{"formula": "LaInN2", "sg": "No. 26", "xc": "HSE", "theoretical bandgap [eV]": 1.58}
{"formula": "In6Al6SbAs11", "sg": "No. 17", "xc": "r2SCAN+rVV10", "theoretical bandgap [eV]": 1.07}
{"formula": "SeS", "sg": "No. 148", "xc": "G0W0 with spin-orbit coupling", "theoretical bandgap [eV]": 2.98}
{"formula": "Nb2WO8", "sg": "No. 59", "xc": "r²SCAN", "theoretical bandgap [eV]": 2.16}
{"formula": "Ba2LuNbO6", "sg": "No. 225", "xc": "HSE", "theoretical bandgap [eV]": 4.59}
{"formula": "YGeTe3", "sg": "No. 12", "xc": "HSE", "theoretical bandgap [eV]": 1.38}
{"formula": "Cs4AuI3", "sg": "No. 123", "xc": "HSE", "theoretical bandgap [eV]": 3.27}
{"formula": "In2Se2S", "sg": "No. 166", "xc": "DD-r2SCANH with spin-orbit coupling", "theoretical bandgap [eV]": 0.98}
{"formula": "zinc-blende CdS", "sg": "F-43m", "case": "start: HSE06", "xc": "G0W0 from HSE06 with spin-orbit coupling", "theoretical bandgap [eV]": 2.61, "experiment": "band gap = 2.53 eV (zincblende, 300 K, direct)"}
{"formula": "Ca3GeO4(O2)", "sg": "Cmc21", "xc": "HSE", "theoretical bandgap [eV]": 4.39}
{"formula": "TlAgZn14S16", "sg": "No. 115", "xc": "r2SCANh", "theoretical bandgap [eV]": 1.47}
{"formula": "RbCa2Mo2O8(OH)·H2O", "sg": "No. 1", "xc": "HSE", "theoretical bandgap [eV]": 5.17}
{"formula": "Sr2ZrSnSi2O10", "sg": "No. 2", "xc": "HSE", "theoretical bandgap [eV]": 5.82}
{"formula": "MgGa2Te4", "sg": "No. 82", "xc": "HSE", "theoretical bandgap [eV]": 2.25}
{"formula": "NaCa3CoO6", "sg": "No. 15", "xc": "r²SCAN", "theoretical bandgap [eV]": 0.36}
{"formula": "LuAlTe3", "sg": "No. 160", "xc": "HSE06+D3", "theoretical bandgap [eV]": 1.09}
{"formula": "Sr2GeO4", "sg": "No. 139", "xc": "HSE", "theoretical bandgap [eV]": 4.60}
{"formula": "CaAl2ThO6", "sg": "No. 31", "xc": "PBE0", "theoretical bandgap [eV]": 7.76}
{"formula": "NaLi2SrCaPN4", "sg": "P21", "xc": "HSE", "theoretical bandgap [eV]": 3.51}
{"formula": "NdCo2Al", "sg": "No. 166", "xc": "r²SCAN", "remark": "4f levels left out", "theoretical bandgap [eV]": 0.00}
{"formula": "SrRuO4", "sg": "No. 88", "xc": "HSE", "theoretical bandgap [eV]": 2.18}
{"formula": "marcasite LiO2", "sg": "Pnnm", "xc": "HSE", "theoretical bandgap [eV]": 2.22}
{"formula": "PbBr2", "sg": "P-3m1", "xc": "HSE06+D3", "theoretical bandgap [eV]": 3.12, "experiment": "PbBr2 (Pnma): band gap = 4.1 eV (8 K, two-photon excitation spectroscopy)"}
{"formula": "Cu5Be10Co3Ga2O10", "sg": "No. 156", "xc": "r²SCAN", "theoretical bandgap [eV]": 0.00}